First-principles data

Task: estimate the r2SCAN meta-GGA result for BaZrAl8 (space group C2/m).
Answer: heat of formation -0.16 eV atom⁻¹

Q: What does rev-vdW-DF2 give for orthorhombic AlBP2 (space group Pmma)?
A: The heat of formation is 0.12 eV atom⁻¹.

Q: What does MACE-MPA-0+D3(BJ) (machine-learned potential) give for perovskite Ti3AlN (ε_[110] = +1.5%, uniaxial)?
A: The lowest Γ-point phonon frequency excluding acoustic modes (imaginary reported as negative) is 192.6 1/cm.

Q: What does DFT (PBEsol) give for orthorhombic GeHf3O8 (space group Immm)?
A: The calculated bandgap energy is 2.17 eV.

Task: estimate the PET-MAD-S 1.6 (machine-learned potential) result for trigonal ordered W0.5Mo0.5SSe (space group P3m1) (remark: doubtful: it includes the strain energy of another functional's geometry).
Answer: heat of formation -0.80 eV atom⁻¹

Q: What does HSE06 hybrid DFT give for rhombohedral Li5NCl2 (space group R-3m) (ε_[1-100] = +0.75%, uniaxial)?
A: The calculated bandgap energy is 3.13 eV.

Q: What does rev-vdW-DF2 give for monoclinic Zr2TiMoS8 (space group P2/m) (in the unit cell of Zr2TiMoSe8)?
A: The average nearest-neighbor distance is 2.489 Å and the ⟨dNN⟩ (S site, 3-fold coordination) is 2.523 Å.

Q: What does PBE+D3 give for tetragonal PbGeC2 (space group P-4m2)?
A: The calculated direct band gap is 1.127 eV.

Task: estimate the DFT (PBE) result for tetragonal La2FeTiO6 (space group P4/mmm) (3 GPa).
Answer: V/N 12.0 Å³ per atom

Task: estimate the DFT (PBE) result for YGa2N3 (space group P3m1).
Answer: ρ 5.391 g/cc, average nearest-neighbor distance 2.027 Å, unit-cell parameter a 3.395 Å, c lattice constant 16.68 Å and ⟨dNN⟩ (Y site, 4-fold coordination) 2.201 Å

Q: What does DFT (PBEsol) give for body-centered tetragonal C?
A: The Voigt–Reuss–Hill shear modulus is 423.5 GPa, the E_Hill is 949.1 GPa, the elastic constant C11 is 951.4 GPa, the elastic constant C12 is 182.5 GPa and the elastic constant C13 is 67.99 GPa.
When C (Fd-3m) is measured, the shear modulus is 535.7 GPa (295 K, Voigt-Reuss-Hill average of measured elastic constants). When C (diamond, Fd-3m) is measured, the Young's modulus is 1200 GPa (298 K).

Q: What does DFT-LDA give for rock-salt InSb (biaxially strained by +0.5% in the (001) plane) (remark: without LO-TO splitting)?
A: The highest Γ-point phonon frequency is 113 1/cm.
Measurements on unstrained InSb (zinc blende, F-43m) find a highest zone-centre phonon of 180 cm⁻¹ (Raman spectroscopy).

Task: estimate the DFT (PBEsol) result for tetragonal Nb2Se5 (space group I4/mmm).
Answer: V/N 39.0 Å³ per atom

Q: What does PBE+D2 give for rhombohedral ordered InP0.25As0.75 (space group R3m) (4 GPa)?
A: The calculated direct band gap is 0.160 eV.

Task: estimate the CHGNet 0.3.0 (machine-learned potential) result for monoclinic Hf2TiNbO8 (space group P2).
Answer: Voigt–Reuss–Hill shear modulus 24.16 GPa, E_Hill 68.64 GPa, ν (Hill average) 0.420, polycrystalline longitudinal sound velocity 5.230 km s⁻¹, polycrystalline shear wave velocity 1.938 km s⁻¹ and Debye temperature (elastic) 275.4 K

Q: What does vdW-DF give for La3TiAl2O9 (space group P4/mmm) (+2% uniaxial strain along [110])?
A: The electronic DOS in a window of about ±0.4 eV centered on the Fermi energy is 0.210 states/eV per atom, the spin polarization near the Fermi level is 35.54 % and the largest local magnetic moment (spin contribution) is 0.476 Bohr magnetons.